## SnBiSbTe$_4$ [I$\bar{4}$m2]
PBEsol results
length of lattice vector a: 6.171 Å
unit cell dimension c: 12.35 Å
mass per unit volume: 6.779 g/cm³
⟨d$_{NN}$⟩: 3.070 Å

## CuAu-ordered In$_{0.5}$Ga$_{0.5}$Sb, [100] axis strained uniaxially by -1.2%
PBEsol results
cell volume per atom: 31.4 A^3/atom

## HfZrVS$_6$ [P3m1]
PBEsol results
largest on-site spin moment: 1.248 μB

## RhCo [R$\bar{3}$m]
MACE-MPA-0 (machine-learned potential) results
E − E(P$\bar{6}$m2): 26.26 meV atom⁻¹

## ordered Zr$_{0.375}$Hf$_{0.625}$Si [Pmm2], under 2 GPa pressure
WC results
density of states within about 0.4 eV of the Fermi energy: 0.470 states/eV per atom

## zinc silicon phosphide (ZnSiP$_2$) [I$\bar{4}$2d], cell parameters taken from ZnGeP$_2$
CHGNet 0.3.0 (machine-learned potential) results
bulk modulus B: 38 GPa
experiment: unstrained ZnSiP2 (I-42d): bulk modulus 97.5 GPa (powder)

## PbTiO4 [Cmmm], +2.4% biaxial strain in the (001) plane, other dimensions held
LDA results
⟨d$_{NN}$⟩: 2.011 Å
shortest Ti nearest-neighbour distance: 1.983 Å
d$_{max}$ from Ti to its first coordination shell: 1.986 Å

## RbBiF6 [R-3]
PBEsol results
formation energy from the elements: -2.22 eV/atom

## ordered InTe$_{0.25}$Se$_{0.25}$S$_{0.5}$ [P3m1]
rVV10 results
remark: doubtful: it includes the strain energy of another functional's geometry
formation energy from the elements: -0.47 eV/atom

## ordered TiTa$_{0.5}$Nb$_{0.5}$N$_2$ [R3m], +1.6% biaxial strain in (0001), no Poisson relaxation
PBEsol results
density of states within about 0.2 eV of the Fermi energy: 0.448 states/eV per atom
elastic strain energy: 10.37 meV atom⁻¹
avg. in-plane stress (+ = tension): 10.35 GPa

## α-aluminum trifluoride [R$\bar{3}$c], +3% biaxial strain in (0001), no Poisson relaxation
r2SCAN results
calculated band gap: 8.46 eV
experiment: unstrained AlF3 (R-3c): band gap 11.0 eV (approximate value)

## LaSc$_3$N$_4$ [Cmmm]
PET-OMAD-S (machine-learned potential) results
polycrystalline shear modulus in the Voigt-Reuss-Hill approximation: 100.5 GPa
Hill-averaged Young's modulus: 251.3 GPa
Poisson's ratio (Voigt–Reuss–Hill average): 0.251
polycrystalline P-wave velocity: 7.539 km s⁻¹
polycrystalline transverse sound velocity: 4.349 km s⁻¹
Debye temperature derived from elastic moduli: 613.2 K